Formula & Symmetry & Case & Theory & Remark & Result & observed \\
\hline
trigonal Fe$_5$Ge & P$\bar{3}$m1 & (11$\bar{2}$0) face, 8.0 Å thin film & hybrid DFT (HSE06) & doubtful & work function φ 4.62 eV & - \\
LuH2Br & - & neutral Lu vacancy in a sheet, 32-atom cell, from the pure elements & MACE-MPA-0 (machine-learned potential) & - & formation enthalpy 4.53 eV & - \\
Sc4Ir7Ge6 & Im-3m & Ti substituting for Sc, 1 in 8 & r2SCAN-L & - & density of states within about 0.4 eV of the Fermi energy 0.421 states/eV per atom & - \\
Rb3Mn2Br7 & I4/mmm & - & PBEsol+U & not the ground state & highest spin magnetic moment among all atomic sites 4.639 μ_B & - \\
Ir6Zn5Ge & Cmmm & neutral Ge-on-Zn antisite (site 3 of 3), 36-atom cell, from the pure elements & DFT-PBEsol & - & formation enthalpy -0.73 eV & - \\
triclinic TaNbV$_2$O$_{10}$ & P1 & neutral oxygen vacancy (site 7 of 10), 28-atom host supercell & DFT (r2SCAN) & - & total magnetic moment per cell 2 μ_B; highest spin magnetic moment among all atomic sites 0.756 μ_B & - \\
monoclinic Al$_4$NAs$_3$ & C2 & neutral interstitial hydrogen, 48-atom host supercell & DFT (r2SCAN) & - & density of states within about 0.4 eV of the Fermi energy 0.138 states/eV per atom & - \\
orthorhombic tricobalt boride & Pnma & - & DFT-PBEsol & - & V/N 9.0 Å3/atom & volume 9.54 Å³/atom (diffraction) \\
rocksalt gallium telluride & Fm$\bar{3}$m & - & hybrid DFT (HSE06) & - & density of states within about 0.4 eV of the Fermi energy 0.374 states/eV per atom & - \\
triclinic Ga$_8$Te$_3$Se$_4$S & P1 & bismuth incorporated on the tellurium sublattice (site 1 of 3), sublattice concentration 1/6 & rVV10 & doubtful & substitution energy 1.21 eV & - \\
CaSeO3 & P21/c & H substituting for O (site 2 of 3), 1 in 24 & DFT (r2SCAN) & - & substitution energy 4.50 eV & - \\
LiGaSi$_2$O$_6$ clinopyroxene & C2/c & germanium incorporated on the silicon sublattice, sublattice concentration 1/8 & hybrid DFT (HSE06) & - & theoretical largest E$_g$ near the Fermi energy 6.245 eV; theoretical energy gap between occupied and unoccupied states 6.245 eV & - \\